Computed values

Formula & Space group & Method & Remark & Formation energy [eV/atom] & experiment \\
\hline
bismuth titanium indium oxide Bi$_2$TiInO$_6$ & Amm2, #38 & r2SCAN+rVV10 & doubtful: it includes the strain energy of another functional's geometry & -1.89 & - \\
W$_3$VGeSi$_7$ & I4mm, #107 & PET-OMAD-S (machine-learned potential) & - & -0.41 & - \\
In$_2$Ga$_6$Se$_5$S$_3$ & P3m1, #156 & r2SCAN+D3(BJ) & doubtful: it includes the strain energy of another functional's geometry & -0.71 & - \\
monoclinic WP$_2$ & - & PBEsol & - & -0.47 & - \\
ScInSi$_2$O$_7$ & C2, #5 & PBE & doubtful: it includes the strain energy of another functional's geometry & -2.66 & - \\
SnGeSiTe$_6$ & Cc, #9 & PBE & - & -0.02 & - \\
cadmium manganese telluride CdMnTe$_2$ & R3m, #160 & r²SCAN & not the ground state; doubtful: it includes the strain energy of another functional's geometry & -0.55 & - \\
CdZnNI & R3m, #160 & PBE & - & 0.23 & - \\
cubic KPbCl$_3$ & - & SevenNet-l3i5 (machine-learned potential) & - & -1.47 & - \\
Hf$_2$PbSiO$_8$ & I$\bar{4}$m2, #119 & PBE & doubtful: it includes the strain energy of another functional's geometry & -2.45 & - \\
ordered Cs$_{0.5}$Na$_{0.5}$Cl & Cmcm, #63 & PET-OMAD-S (machine-learned potential) & - & -1.90 & - \\
Mg10GaBi & C2 & PBE & - & -0.04 & - \\
HfTaCN & P3m1, #156 & PET-MAD-S 1.6 (machine-learned potential) & - & -1.24 & - \\
LiAg2Pb & Fm-3m & PBE & - & -0.13 & - \\
ZnIn$_2$GeO$_6$ & P$\bar{6}$m2, #187 & PBE & doubtful: it includes the strain energy of another functional's geometry & -1.39 & - \\
yttrium scandium aluminum nitride Y$_4$Sc$_3$AlN$_8$ & P2/m, #10 & PBEsol & - & -1.78 & - \\
GeZrTi$_2$O$_8$ & Imm2, #44 & LAK & doubtful: it includes the strain energy of another functional's geometry & -3.08 & - \\
CsScI4 & Cmmm & PET-MAD-S 1.6 (machine-learned potential) & - & -1.64 & - \\
In$_2$Ga$_2$N$_3$As & Cm, #8 & PBEsol & doubtful: it includes the strain energy of another functional's geometry & -0.03 & - \\
hafnium zirconium oxide HfZr$_2$O$_6$ & I4/mmm, #139 & revPBE & doubtful: it includes the strain energy of another functional's geometry & -3.35 & - \\
CsCl-type TiRu & - & PBEsol & - & -0.76 & formation enthalpy -154 kJ/mol, or -0.7981 eV/atom (calorimetry) \\
strontium manganese oxide SrMnO$_3$ & I4/mcm, #140 & PBE & doubtful: it includes the strain energy of another functional's geometry & -2.26 & - \\
Cd$_2$SbTaAs$_4$ & Pmm2, #25 & r²SCAN & - & -0.03 & - \\
cerium lanthanum tantalum sulfide CeLaTa$_2$S$_2$ & P4mm, #99 & LDA & doubtful: it includes the strain energy of another functional's geometry & -0.80 & - \\
nickel zinc aluminum carbide Ni$_6$ZnAlC$_2$ & P4/mmm, #123 & PBE & - & -0.16 & - \\
SnGeSi$_2$O$_8$ & I$\bar{4}$m2, #119 & PBEsol & - & -2.06 & - \\
magnesium titanium tin oxide Mg$_2$TiSnO$_6$ & R3, #146 & PBEsol & - & -2.61 & - \\
ordered Sr$_{0.5}$Ca$_{0.5}$O & P4/mmm, #123 & PBEsol & - & -2.90 & - \\
sodium zinc phosphide NaZnP & P4/nmm, #129 & PBEsol & - & -0.41 & - \\
GaBAs2 & P-4m2 & r2SCAN+D4 & - & -0.09 & - \\
MoReS$_3$Se & Pm, #6 & r2SCAN+rVV10 & doubtful: it includes the strain energy of another functional's geometry & -0.67 & - \\
MoIr intermetallic & Pm$\bar{3}$m, #221 & r²SCAN & - & 0.35 & - \\